Calculated properties

Formula & Symmetry & Case & Functional & Remark & Result & lab value \\
\hline
V2Fe & P-3m1 & (10-10) surface, 14.0 Å film & HSE06 & - & E$_{vac}$ − E$_{F}$ 3.99 eV & - \\
Ca$_{2}$Al$_{2}$O$_{5}$ (dicalcium aluminate) & Ima2 & S at the O position (site 3 of 3), 1 in 20 & HSE06 & - & theoretical largest gap near E$_{F}$ 5.371 eV; theoretical HOMO-LUMO energy gap ΔE$_{HL}$ 5.371 eV & - \\
Ti$_{3}$Rh(001) surface & Cmcm & 4.4 Å film & r2SCAN+SOC & - & DOS within ~0.2 eV of E$_{F}$ 1.406 states/eV per atom & - \\
RbAg$_{3}$CdC$_{6}$N$_{6}$ & P312 & neutral Cd antisite on the Ag site, 34-atom cell, from the pure elements & LDA & doubtful: it includes the strain energy of another functional's geometry & defect formation energy 0.55 eV & - \\
Ti$_{4}$NiPt$_{3}$Ge$_{4}$ & P$\bar{4}$3m & - & PBEsol & - & enthalpy of formation -0.85 eV/atom & - \\
CoPt$_{2}$Ni$_{3}$(11$\bar{2}$0) surface & P3m1 & 6.6 Å film & HSE06 & - & E$_{vac}$ − E$_{F}$ 4.55 eV & - \\
Ni$_{6}$Co$_{8}$AlRu & I4/mmm & - & LDA & - & net magnetic moment μ 0.88 μ_B/atom & - \\
Ni$_{2}$Ge (dinickel germanide) & P$\bar{6}$2m & neutral Ge monovacancy (site 1 of 2), 27-atom cell & HSE06 & - & DOS within ~0.4 eV of E$_{F}$ 0.415 states/eV per atom & - \\
CoCu$_{3}$(11$\bar{2}$0) surface & P$\bar{6}$m2 & 7.5 Å film & PBEsol & - & mean nearest-neighbour distance 2.397 Å; height difference between the highest and lowest nuclei in the film 6.136 Å; separation of the closest pair of atoms 2.272 Å & - \\
MgCu$_{2}$In & P6$_{3}$/mmc & Au at the Cu position, 1 in 12 & HSE06 & - & DOS within ~0.4 eV of E$_{F}$ 0.248 states/eV per atom & - \\
EuGa2Al2 & I4/mmm & neutral Al vacancy, 25-atom cell & PBEsol & - & average nearest-neighbor outward relaxation at the defect site -0.330 Å; max. displacement of host atoms 0.342 Å & - \\
ScAlGe & P4/nmm & neutral Al vacancy, 24-atom cell, from the pure elements & PET-MAD-S 1.6 (machine-learned potential) & - & defect formation energy 0.69 eV & - \\
Sc$_{6}$Se$_{2}$S$_{3}$(010) surface & C2/m & 11.0 Å film & LDA & - & E$_{vac}$ − E$_{F}$ 3.57 eV & - \\
BaNiGe(010) surface & Pnma & 4.2 Å film & PBEsol & doubtful: the gap is so narrow that the bands may be crossed or inverted & theoretical energy band gap 0.09 eV & - \\
Sr3Al2Si2 & C2/m & - & PBEsol & - & DOS within ~0.4 eV of E$_{F}$ 0.365 states/eV per atom & - \\
Ti2Sn2S5Se3 & Cm & N substituting for S (site 3 of 4), 1 in 10 & PBEsol & - & substitution energy 1.75 eV & - \\
Ca$_{2}$MnPd$_{9}$ & P4/mmm & neutral Pd monovacancy (site 2 of 4), 24-atom cell & PBEsol & - & DOS within ~0.4 eV of E$_{F}$ 0.777 states/eV per atom; spin polarization near the Fermi level -0.12 %; net spin magnetization integrated over the cell 9.023 μB; maximum local spin moment 3.892 μB & - \\
TaRuCoZn & F$\bar{4}$3m & neutral Ru monovacancy, 32-atom cell & OFR2 & - & DOS within ~0.4 eV of E$_{F}$ 0.357 states/eV per atom & - \\
Al$_{2}$SiS & I$\bar{4}$2d & Ni at the Al position, 1 in 32 & optB88-vdW & - & net spin magnetization integrated over the cell 1 μB; maximum local spin moment 0.516 μB & - \\
PtSe2 & R-3m & sheet, 2 layers & HSE12s & - & theoretical energy band gap 1.36 eV & PtSe2 (layered 1T, P-3m1): band gap = 1.8 eV (monolayer, scanning tunneling spectroscopy) \\
ordered In$_{0.5}$Al$_{0.25}$Ga$_{0.25}$S$_{0.25}$Se$_{0.75}$ & Pm & - & LDA & - & theoretical energy band gap 0.76 eV & - \\
Fr2LiInCl6 & Fm-3m & neutral Fr vacancy, 30-atom cell & HSE06 & - & theoretical largest gap near E$_{F}$ 3.998 eV; theoretical HOMO-LUMO energy gap ΔE$_{HL}$ 0.000 eV; maximum local spin moment 0.087 μB & - \\
Zr$_{2}$Sn(001) surface & I4/mmm & 14.3 Å film & WC & - & DOS within ~0.2 eV of E$_{F}$ 1.704 states/eV per atom & - \\
Ti2NbPd8 & C2/m & - & PET-MAD-S 1.6 (machine-learned potential) & - & volume per atom 15.2 Å³ per atom & - \\
TaCoCuAl & P4mm & - & r2SCAN & - & unit-cell edge length a 2.817 Å; unit-cell parameter c 6.614 Å & - \\
BaSi4O9 & P-6c2 & Zn substituting for Si (6-fold site), 1 in 8 & HSE06 & - & theoretical largest gap near E$_{F}$ 5.286 eV; theoretical HOMO-LUMO energy gap ΔE$_{HL}$ 0.627 eV; net spin magnetization integrated over the cell 2 μB; maximum local spin moment 0.230 μB & - \\
Fe2Co2Pt & R3m & - & PBEsol & - & DOS within ~0.4 eV of E$_{F}$ 1.109 states/eV per atom; spin polarization near the Fermi level -47.81 %; maximum local spin moment 2.727 μB & - \\
Ga$_{2}$AlN$_{2}$As & Pm & neutral Al antisite on the Ga site (site 3 of 4), 24-atom cell & LDA & - & DOS within ~0.4 eV of E$_{F}$ 0.082 states/eV per atom & - \\
Na$_{2}$CS$_{3}$ (sodium trithiocarbonate) & C2/c & neutral C monovacancy, 36-atom cell, from the pure elements & HSE06 & doubtful: it includes the strain energy of another functional's geometry & defect formation energy -0.26 eV & - \\
MgLa2GeO6 & R-3 & - & r2SCAN & - & theoretical largest gap near E$_{F}$ 5.050 eV; theoretical HOMO-LUMO energy gap ΔE$_{HL}$ 5.050 eV & - \\
antiperovskite Ni$_{3}$ZnC & - & Mg at the Zn position, 1 in 8 & r2SCAN & - & substitution energy -0.63 eV & - \\
SrCu$_{2}$Se$_{2}$(11$\bar{2}$0) surface & P$\bar{3}$m1 & 4.1 Å film & N12 & - & valence band maximum below the vacuum level 3.62 eV & - \\